Simulation summary

DFT (r2SCAN) gives RaCdGe (P63/mmc) an E_f of -0.5 eV atom⁻¹. DFT (r2SCAN) predicts that CaScNi₄ (F4̄3m) has an E_f of -0.3 eV atom⁻¹. DFT (r2SCAN) predicts that Zr2VPd9 (P4/mmm) has an E_f of -0.7 eV atom⁻¹. DFT (r2SCAN) gives BaIrZn₃ (Pm3̄m) an E_f of -0.4 eV atom⁻¹. r2SCAN+rVV10 predicts that CsMnPuS₃ (Cmcm) has an E_f of -1.7 eV atom⁻¹. DFT (r2SCAN) gives Nb₂W₄Mo₃ (P3̄m1) an E_f of 0.0 eV atom⁻¹. DFT (r2SCAN) gives neptunium pentoxide (C2/c) an E_f of -3.3 eV atom⁻¹. Experimentally, it has a formation enthalpy of -3.202 eV per atom (at 298 K). DFT (r2SCAN) predicts that Hf₄BSe₅ (C2/m) has an E_f of -1.4 eV atom⁻¹. r2SCAN+rVV10 gives Ba2Pd5Bi3 (Ibam) an E_f of -0.6 eV atom⁻¹. r2SCAN+rVV10 predicts that Ba2BiAlS5 (Cmc21) has an E_f of -1.6 eV atom⁻¹. r2SCAN+U predicts that Li4PbNiO6 (C2) has an E_f of -1.6 eV atom⁻¹. DFT (r2SCAN) gives RhIr₂ (Immm) an E_f of 0.0 eV atom⁻¹.